DFT results

| crystal | space group | system | method | remark | result | experimental value |
|---|---|---|---|---|---|---|
| CClF3 | Cmc21 | at 4.5 GPa | DD-r2SCANH | - | calculated direct gap Eg,dir 11.74 eV | - |
| stannous oxide | Pca2₁, orthorhombic | uniaxial [100] strain of +3% | DSH | - | calculated VBM–CBM gap 2.47 eV | unstrained SnO (P4/nmm): band gap 0.7 eV |
| NbMo2CrN4 | P3m1 | P3m1 order with 14% unlike pairs | SevenNet-0 (machine-learned potential) | - | atomic volume 10.1 A^3/atom | - |
| SrIn₂SnO₆ | R-3, rhombohedral | - | SevenNet-l3i5 (machine-learned potential) | - | arithmetic mean of the Voigt and Reuss shear moduli 40.86 GPa; polycrystalline Young's modulus (Hill) 104.9 GPa; elastic modulus C11 199.6 GPa; elastic modulus C12 77.88 GPa; elastic modulus C13 33.50 GPa; elastic modulus C33 98.98 GPa | - |
| Nb₃P₂ | P4/mbm, tetragonal | using the Nb₃B₂ cell parameters | HSE06 | - | electronic density of states near the Fermi level (within about 0.2 eV) 0.437 states/eV per atom | - |
| Pd12AuIn3 | P4/mmm | - | r2SCAN | - | electronic density of states near the Fermi level (within about 0.4 eV) 0.732 states/eV per atom | - |
| Ni₄Mo₃WO₁₆ | C2, monoclinic | - | vdW-DF-cx | - | magnetic moment per atom 0.33 Bohr magnetons per atom | - |
| CsMnF₆ | R-3m, rhombohedral | - | MACE-MPA-0 (machine-learned potential) | - | atomic volume 19.8 A^3/atom | - |
| C10H4Br2N4S4 | P21/c | at 4 GPa | HISS | - | calculated direct gap Eg,dir 1.993 eV; hole effective mass (harmonic mean over directions) 0.992 m_e | - |
| Rb₂PbBr₂I₂ | I4/mmm, tetragonal | - | vdW-DF3-opt2 | - | conduction-band effective mass 0.24 m_e | - |
| sulphur dioxide | P2₁, monoclinic | - | r2SCAN+D3(BJ) | - | ΔEf -1.13 eV per atom | - |
| Cu₇Ge | Fm-3m, cubic | - | PET-OMat-S (machine-learned potential) | - | atomic volume 12.3 A^3/atom | - |
| Fe₃Ir₃Co₈ | Cmmm, orthorhombic | uniaxial [010] strain of -3% | r2SCAN | - | electronic density of states near the Fermi level (within about 0.4 eV) 0.782 states/eV per atom; spin polarization near EF -51.09 %; largest atomic spin magnetic moment 3.129 μ_B | - |
| CsKI₂O₆ | Pm, monoclinic | (001) plane strained biaxially by +1.5% | r2SCAN | - | hole effective mass (harmonic mean over directions) 0.940 m_e; total energy per atom referenced to zero strain 1.076 meV atom⁻¹; mean in-plane stress (negative in compression) 0.772 GPa | - |
| NaLaSi2O6 | P4/mmm | - | r2SCAN | doubtful | hole effective mass (harmonic mean over directions) 1.155 m_e | - |
| MnSTe | P-6m2 | - | rev-vdW-DF2 | not the ground state; doubtful: it relaxed to a cell whose proportions differ from the given one's by over 8% | ΔEf -0.28 eV per atom | - |
| Zr₂PdZn | Fm-3m, cubic | - | LDA | - | electronic density of states near the Fermi level (within about 0.2 eV) 1.374 states/eV per atom; avg. Fermi velocity vF 2.770 10⁵ m/s | - |
| CsRbLi₂Br₄ | Imm2, orthorhombic | - | HSE06 | - | calculated VBM–CBM gap 5.31 eV | - |
| Ti₂MoCu | Fm-3m, cubic | - | PET-OMat-S (machine-learned potential) | - | polycrystalline longitudinal sound velocity 5.563 km/s; transverse elastic wave velocity in the polycrystal 2.789 km/s; Debye temperature from elastic constants 376.9 K | - |
| Zn₃Al₂S₅Se | R3, rhombohedral | - | PBEsol | - | atomic volume 20.8 A^3/atom | - |
| C₇H₈O₂Te | P-1, triclinic | - | r2SCAN+D3(BJ) | - | conduction-band effective mass 2.28 m_e | - |
| CaPdPO₆ | P312, trigonal | (0001) plane strained biaxially by -3.6% | PBEsol | - | atomic volume 10.9 A^3/atom | - |
| CaRuC | P4/nmm, tetragonal | - | AM05 | - | ΔEf 0.08 eV per atom | - |
| COTe | R3m | at 1 GPa | HSE06+D3 | - | ΔV/V0 -14.60 % | - |
| Pt₂NiSi | Fmmm, orthorhombic | using the Pt₂NiGe cell parameters | PBEsol | - | calculated VBM–CBM gap 0.00 eV | - |
| Ta6MoW4Fe | Imm2 | - | r2SCAN | - | electronic density of states near the Fermi level (within about 0.4 eV) 0.585 states/eV per atom | - |
| ZnIn2PbAs4 | I-42m | - | SG4 | - | lowest zone-center optical phonon frequency (negative if imaginary) 44.24 cm⁻¹ | - |
| Hg₆S₃Se₂Te | R3m, rhombohedral | - | PBEsol | - | atomic volume 28.1 A^3/atom | - |
| Ni2PdAl | P4/mmm | - | PBEsol | - | electronic density of states near the Fermi level (within about 0.2 eV) 0.900 states/eV per atom; avg. Fermi velocity vF 2.639 10⁵ m/s; spin polarization near EF -36.86 %; largest atomic spin magnetic moment 0.293 μ_B | - |
| Ba₂Li₆In | P-3m1, trigonal | uniaxial [0001] strain of -3% | r2SCAN+D3(BJ)-ATM | doubtful: the k-mesh, or the interpolation on it, may be too coarse | electronic density of states near the Fermi level (within about 0.2 eV) 0.614 states/eV per atom | - |
| Y₆NbSe₁₂ | R-3, rhombohedral | - | MACE-MPA-0 (machine-learned potential) | - | atomic volume 27.1 A^3/atom | - |
| ZnSnAsP | I2₁2₁2₁, orthorhombic | uniaxial [100] strain of +2.4% | r2SCAN | - | calculated VBM–CBM gap 0.66 eV | - |